| Compound | Symmetry | System | Functional | Remark | Mean atomic volume [A^3/atom] | experimental value |
|---|---|---|---|---|---|---|
| TiTaRe3 | Fmm2 | at 10 GPa | PBEsol | - | 14.7 | - |
| YScAu2Sn2 | P3m1 | - | rev-vdW-DF2 | - | 22.3 | - |
| ZrWV2C4 | #12 | - | r²SCAN+D3(BJ) | - | 10.2 | - |
| Sn3Ge7C6 | #160 | - | PBEsol | - | 15.9 | - |
| VCrGaC | #156 | P3m1 ordered phase, 17% dissimilar pairs | PBEsol | - | 11.2 | - |
| Hg4SSe2Te | R3m | - | Stillinger-Weber (force field) | - | 28.6 | - |
| W3GaC2 | #194 | -2.4% isotropic strain within the (0001) plane | r2SCAN | - | 12.1 | - |
| MnCo4Te6 | #148 | -2% isotropic strain within the (0001) plane | HSE06 | not the ground state; doubtful | 21.0 | - |
| MgCo2AsP | #8 | - | PET-OMat-S (machine-learned potential) | - | 14.2 | - |
| CsTaI6 | #12 | - | r2SCAN | - | 49.0 | - |
| YRu3AlSn | #194 | +1.2% isotropic strain within the (0001) plane | r2SCAN | - | 18.4 | - |
| Y2SnTe4 | #8 | pressurized to 1.5 GPa | PET-OMat-S (machine-learned potential) | - | 33.8 | - |
| C4H11NO2 | #14 | - | HSE06+D3(BJ) | - | 7.5 | volume 7.95 Å³/atom (200 K, diffraction) |
| K2Li4Ac2BiSb3 | Cm | - | r2SCAN | - | 30.9 | - |
| Sr3TiAl2O9 | #164 | - | GAM | - | 11.7 | - |
| InWN3 | #26 | - | PBEsol | - | 12.3 | - |